Calculated properties

tetragonal Na2 S1 Se3 Si1 Zn1 (P-4m2) | r2SCAN+rVV10 | V/N 21 Å^3/atom
BaSr4ZnBeTiN6 (P4/nmm) | r2SCAN meta-GGA | formation energy from the elements -1.0 eV per atom
rhombohedral O4 Pa1 Sm1 (R-3m) | r2SCAN meta-GGA | bulk modulus 200 GPa
CaGeO3 perovskite (Pnma) | r2SCAN meta-GGA | V/N 10 Å^3/atom [experimental value: volume 10.32 Å³/atom (diffraction)]
tetragonal Sb2 Sr9 Te6 (P-4m2) | HSE06 hybrid DFT | computed energy gap 1.0 eV
Heusler Cu2TiIn | HSE06 hybrid DFT | formation energy from the elements -0.1 eV per atom
tetragonal Li1 O8 Sb1 Ti1 W1 (P-421m) | r2SCAN meta-GGA | magnetization M 0.0 Bohr magnetons per atom
tetragonal Cu1 Ga4 Nb1 Ti1 Zn1 (P4/mmm), (100) surface plane | r2SCAN meta-GGA | surface energy 1.6 J m⁻²
LuSc2WRu4 (R-3m), (01-18) surface | r2SCAN meta-GGA | electron work function 4.2 eV
rhombohedral Ge1 Hf2 Pt2 Sn1 (R3m) | r2SCAN+rVV10 | formation energy from the elements -1.1 eV per atom
monoclinic In17 Li3 N18 (Pm) | r2SCAN meta-GGA | V/N 15 Å^3/atom
tetragonal O10 Pb3 Ru3 (I-4m2) | r2SCAN meta-GGA | V/N 13 Å^3/atom
Ca2Pd3Ag14 (R-3m), (10-10) surface | r2SCAN meta-GGA | surface energy 1.0 J m⁻²
cubic C1 Si1 (I-43d) | r2SCAN meta-GGA | formation energy from the elements 0.2 eV per atom [experimental value: C1 Si1 (β, cubic, F-43m): formation enthalpy -65.3 kJ/mol (298 K)]
monoclinic Ir2 W1 (P21/m) | r2SCAN meta-GGA | density ρ 21.50 g/cm^3 | energy above the convex hull of competing phases 26 meV atom⁻¹ | crystal binding energy relative to isolated atoms 7.75 eV per atom | total DOS at the Fermi energy 0.45 per eV per atom
tetragonal Ba5 Ge3 (P4/ncc), (113) surface plane | r2SCAN meta-GGA (remark: perhaps lowered by a distortion) | surface energy 0.5 J m⁻²